First-principles data

AgGaSO in Pc, ordered P1 structure with 50% unlike-atom pairs by GW (G0W0@r2SCAN) (remark: doubtful) => optical extinction coefficient at a wavelength of 589 nm 0.027
NdS3 in Cmcm by BEEF-vdW => electronic DOS in a window of about ±0.2 eV centered on the Fermi energy 0.308 states/eV per atom, spin polarisation near the Fermi level 40.87 %, max. atomic spin moment m_s 2.883 μB
Zn4As3P5 in P1 by r2SCAN => atomic volume 21.0 Å³/atom
LaRu4Sb12 in Im-3, +1.5% uniaxial strain along [001] by r2SCAN => electronic DOS in a window of about ±0.4 eV centered on the Fermi energy 0.509 states/eV per atom, E_strain 3.048 meV per atom, stress along the uniaxial loading direction (positive for tension) 2.720 GPa
K3SeO4F in I4/mcm, under +1.5% shear between [100] and [001] by r2SCAN => avg. NN distance r_NN 2.120 Å, shortest Se–neighbor distance in the first coordination shell 1.654 Å, distance from selenium to the furthest atom in its first coordination sphere 1.655 Å
MgBe3SeTe3 in R3m by PBEsol => elastic constant C13 29.42 GPa, elastic constant C33 116.0 GPa, elastic constant C44 21.59 GPa, Poisson's ratio (Voigt–Reuss–Hill average) 0.281, longitudinal sound velocity v_l (polycrystalline) 4.537 km/s, S-wave velocity of the polycrystalline material 2.505 km/s
FePdPt2Ni4 in P-4m2, P = 12 GPa by PBEsol => atomic volume 11.8 Å³/atom
TiSSe in I212121, +2% uniaxial strain along [010] by r2SCAN => electron effective mass m* 1.25 m₀
GeSi13 in Cm, +0.8% uniaxial strain along [010] by r2SCAN => hole effective mass (harmonic mean over directions) 0.216 m₀, E_strain 0.688 meV per atom, stress along the uniaxial loading direction (positive for tension) 1.364 GPa
monoclinic Cu2SiS3 in Cc, +3% (001) biaxial strain by HSE06 => computed smallest direct gap 2.445 eV, hole effective mass (harmonic mean over directions) 0.990 m₀, E_strain 14.68 meV per atom, half-trace of the in-plane stress tensor (compression negative) 4.151 GPa; vs experiment: unstrained Cu2SiS3 (Cc): band gap = 2.56 eV (powder)
Ga2NSb in P3m1, under +1.5% shear between [1-100] and [0001] by PBEsol => avg. NN distance r_NN 2.154 Å, shortest N–neighbor distance in the first coordination shell 1.949 Å, distance from nitrogen to the furthest atom in its first coordination sphere 2.099 Å
carbon dioxide in P42/mnm, starting from the P41212 structure by RPA@r2SCAN => formation energy from the elements -1.37 eV atom⁻¹
TaW2Ti4Nb2 in C2/m by PBEsol => Debye temperature from elastic wave velocities 307.2 K
SrBiFeZrO6 in R3 by TASK (remark: not the ground state) => max. atomic spin moment m_s 4.257 μB
Ru4CoIr7 in C2, -2.4% uniaxial strain along [010] by PBEsol => computed band-gap energy 0.00 eV
SnGeSTe in Pm by HSE06 => computed band-gap energy 0.83 eV
TiMo3Se2Te6 in P3m1, -1.5% biaxial strain in the (0001) plane by rev-vdW-DF2 => electronic DOS in a window of about ±0.4 eV centered on the Fermi energy 0.385 states/eV per atom, E_strain 5.176 meV per atom, half-trace of the in-plane stress tensor (compression negative) -2.196 GPa
Nb5W4Ta in P4/mmm by HSE06 => wavenumber of the lowest-lying optical phonon at the Brillouin zone centre (negative if imaginary) 23.96 1/cm
CaIrO3-type magnesium metasilicate, -2% (001) biaxial strain by PBEsol => atomic volume 7.9 Å³/atom; vs experiment: unstrained MgSiO3 (Pbca): volume = 10.39 Å³/atom (diffraction)
VMoS2Se2 in R3m, -0.8% biaxial strain in the (0001) plane by r2SCAN+D3(BJ) => out-of-plane strain normal to (0001) 0.404 %
WAg in Pm-3m, P = 9 GPa by r2SCAN => a-axis length 3.158 Å, density ρ 15.38 g/cm³, avg. NN distance r_NN 2.735 Å, shortest W–neighbor distance in the first coordination shell 2.735 Å, distance from tungsten to the furthest atom in its first coordination sphere 2.735 Å, change in cell volume -3.699 %
PdPtSi2 in Pmc21 by rVV10 => electronic DOS in a window of about ±0.2 eV centered on the Fermi energy 0.267 states/eV per atom
SiSn in P-3m1, [11-20] axis strained uniaxially by +2% by LDA (remark: doubtful) => computed band-gap energy 0.00 eV
HfVSn2S8 in P3m1, -0.5% (0001) biaxial strain by PBEsol+DMFT => long-time d-shell moment in the paramagnet (maximum over sites) 0.990 μB, highest instantaneous on-site magnetic moment of the d electrons 1.923 μB, quasiparticle mass enhancement 1/Z 1.918
CsNa2VO4 in I-42m by HSE06 => density ρ 3.596 g/cm³, avg. NN distance r_NN 2.037 Å, a-axis length 5.889 Å, cell parameter along the c axis 7.825 Å, avg. NN distance at the Cs site (8 neighbors) 3.088 Å
Pb2Y2ZnW2O12 in R-3, -0.5% biaxial strain in the (0001) plane by HSE06 => computed smallest direct gap 3.821 eV
Sn3Ge2SiN8 in R3m, +1% strain along the [1-100] axis, no transverse cell relaxation by PBEsol => electron effective mass m* 0.19 m₀
CaEuFe4Si4 in Cmmm, -1% (010) biaxial strain by PBEsol+SOC => electronic DOS in a window of about ±0.2 eV centered on the Fermi energy 1.315 states/eV per atom, max. atomic spin moment m_s 6.311 μB, maximum absolute local orbital moment 0.532 μB
Co3PdNi4 in Cm by r2SCAN => magnetization M 1.11 μB per atom
MgVO3 in Cmcm, +0.8% biaxial strain in the (100) plane by vdW-DF2 => magnetization M 0.20 μB per atom
Ti2Cu3 in P4/nmm by PBEsol => atomic volume 13.3 Å³/atom; vs experiment: volume = 13.67 Å³/atom (diffraction)
C2H8FN4O4P in Cc, P = 4.5 GPa by rVV10 (remark: doubtful: the cell isn't fully relaxed; without LO-TO splitting) => top zone-centre optical mode 3542 1/cm